DFT results

Formula  Space group  Theory  Calculated band gap [eV]  measured
Gd2Ti2O7  Fd-3m  hybrid DFT (HSE06)  4.4  band gap = 3.5 eV (cubic pyrochlore)
MgTe9  C2  hybrid DFT (HSE06)  0.9  -
TlBiS₂  R3̄m, No. 166  hybrid DFT (HSE06)  0.8  band gap = 0.4 eV
α-NaAlO₂  -  GW (G0W0@r²SCAN)  8.5  -
TiO₂  P3̄1m, No. 162  hybrid DFT (HSE06)  3.5  TiO2 (anatase, I41/amd): band gap = 3.2 eV
tetragonal WSi₂  I4/mmm, No. 139  hybrid DFT (HSE06)  0.0  WSi2 (hexagonal, P6222): band gap = 0.4 eV (film, resistivity vs temperature)
Ag₂Hg₂GeO₄  I222, No. 23  HSEsol  1.1  -
ordered Mg₀.₇₅Hg₀.₂₅Te  P4̄3m, No. 215  HSEsol  2.0  -
ZnCo₂O₄  P4₁22, No. 91  hybrid DFT (HSE06)  2.4  ZnCo2O4 (Fd-3m): band gap = 1.3 eV (film, x-ray photoemission and absorption with optical spectroscopy)
Sr₂RuPbC₂₄H₂₄Cl₈  P1̄, No. 2  hybrid DFT (HSE06)  1.8  -
La₃Cu₃Bi₄  I4̄3d, No. 220  HSEsol  0.5  -
ZnBeS2  Cm  hybrid DFT (HSE06)  3.9  -
MgCuGa₂  P4₂/mnm, No. 136  DFT (r2SCAN)  0.0  -
Cd₂GaAlSb₂Te₂  Pm, No. 6  DD-r²SCANH with spin-orbit coupling  1.3  -
K₃V₅O₁₄  P1̄, No. 2  hybrid DFT (HSE06)  3.7  -
Ba₂ReO₅  Pnma, No. 62  DFT (r2SCAN)  0.2  -